optB88-vdW run on zincblende Si0.5Ge0.5 finished: highest Γ-point phonon frequency of the simulation cell = 395.4 cm-1, enthalpy of mixing ΔH_mix with respect to pure Fd-3m germanium and Fd-3m silicon = 48.16 meV atom⁻¹
GGA-PBEsol run on InAlPAs in R3m, Si substituting for P (next to 1 Al and 3 In), 1 in 8 (remark: doubtful) finished: total magnetization of the cell = 0.414 Bohr magnetons, largest single-site spin moment (m_max) = 0.041 Bohr magnetons
r²SCAN run on CsCl-type TlI, neutral interstitial I, simulation box of 32 atoms (remark: doubtful) finished: calculated widest DOS gap near the Fermi level E_F = 0.240 eV, calculated highest occupied to lowest unoccupied eigenvalue gap = 0.063 eV [expt.: undoped TlI (Cmcm): band gap 2.87 eV (single crystal, 2 K, polarised reflectance)]
r2SCAN+D3(BJ) run on MgCu2-type ScAl2, Hf-for-Sc substitution, 6.25% Hf substitution (remark: doubtful) finished: electronic density of states near the Fermi level (within about 0.4 eV) = 0.479 states/eV per atom
GGA-PBE run on intermetallic AuIn2 in Fm-3m (remark: doubtful) finished: electronic density of states near the Fermi level (within about 0.4 eV) = 0.329 states/eV per atom
GGA-PBEsol run on BiSbSe3, neutral antisite Sb on the Se sublattice (next to 3 Sb) in a sheet, supercell of 35 atoms at an in-plane biaxial strain of +1.5% (remark: doubtful) finished: total magnetization of the cell = 0.446 Bohr magnetons, largest single-site spin moment (m_max) = 0.033 Bohr magnetons
GGA-PBEsol run on monoclinic HfO2, neutral H interstitial defect, O-rich limit, 24-atom supercell finished: formation energy = 2.2 eV
PET-OMat-S (machine-learned potential) run on intermetallic CoAgCu2 in P4/mmm finished: formation energy from the elements = 0.2 eV atom⁻¹